Q: What does r²SCAN give for Ag3Ga6Al [No. 164]?
A: The average volume per atom is 17.1 Å³ per atom.

Task: estimate the r²SCAN+rVV10 result for K3AsSe4 [No. 62].
Answer: average volume per atom 31.1 Å³ per atom

Q: What does r²SCAN give for BeTe (beryllium telluride) [No. 136]?
A: The average volume per atom is 23.8 Å³ per atom.

Q: What does r²SCAN give for CaRhBi [No. 62]?
A: The average volume per atom is 23.1 Å³ per atom.

Q: What does r²SCAN+rVV10 give for Ca8AuAs5 [I-4]?
A: The average volume per atom is 25.3 Å³ per atom.

Experimentally, YCd4O(BO3)3 (Cm) has a volume of 11.94 Å³/atom (293 K, diffraction).
Q: What does r²SCAN give for YCd4O(BO3)3 [No. 8]?
A: The average volume per atom is 11.9 Å³ per atom.

Task: estimate the r²SCAN result for Sr5Ge5Si2 [No. 12].
Answer: average volume per atom 26.7 Å³ per atom

Q: What does r²SCAN+rVV10 give for Cs6AuH2Br3 [No. 12]?
A: The average volume per atom is 41.9 Å³ per atom.

Q: What does r²SCAN+U give for BaMoO3 [No. 8]?
A: The average volume per atom is 14.6 Å³ per atom.

Task: estimate the r²SCAN result for NaBi3O4I2 [No. 38].
Answer: average volume per atom 21.6 Å³ per atom

Q: What does r²SCAN+rVV10 give for Li3LuBr6 [No. 5]?
A: The average volume per atom is 25.1 Å³ per atom.

Q: What does r²SCAN give for Th2Co17 [No. 166]?
A: The average volume per atom is 12.9 Å³ per atom.

In the lab, AlH3 (Pnnm) shows a volume of 9.52 Å³/atom (293 K, diffraction).
Q: What does r²SCAN give for gamma-alane?
A: The average volume per atom is 9.5 Å³ per atom.

In experiments on C6H7N3 (P21/c), the volume is 10.56 Å³/atom (293 K, diffraction).
Q: What does r²SCAN+rVV10 give for C6H7N3 [P21/c]?
A: The average volume per atom is 9.6 Å³ per atom.

Q: What does r²SCAN give for La4Pd12P [No. 107]?
A: The average volume per atom is 18.5 Å³ per atom.

Task: estimate the r²SCAN result for ScNbGe [I4/mmm].
Answer: average volume per atom 18.9 Å³ per atom

Task: estimate the r²SCAN result for Y2RuPd [No. 123].
Answer: average volume per atom 20.4 Å³ per atom

Task: estimate the r²SCAN+U result for MnZr(BO3)2 [R-3].
Answer: average volume per atom 10.4 Å³ per atom

Q: What does r²SCAN+rVV10 give for K3SmU2S6 [No. 12]?
A: The average volume per atom is 26.9 Å³ per atom.

Q: What does r²SCAN+rVV10 give for SrAt3 [No. 11]?
A: The average volume per atom is 43.2 Å³ per atom.

Task: estimate the r²SCAN result for pyrochlore Pr2Ir2O7.
Answer: average volume per atom 12.9 Å³ per atom

Q: What does r²SCAN give for Fe2Zn [Cmcm]?
A: The average volume per atom is 12.1 Å³ per atom.

Q: What does r²SCAN give for Y4Mg3In [No. 166]?
A: The average volume per atom is 27.2 Å³ per atom.

Task: estimate the r²SCAN result for La2SiBC [No. 11].
Answer: average volume per atom 19.9 Å³ per atom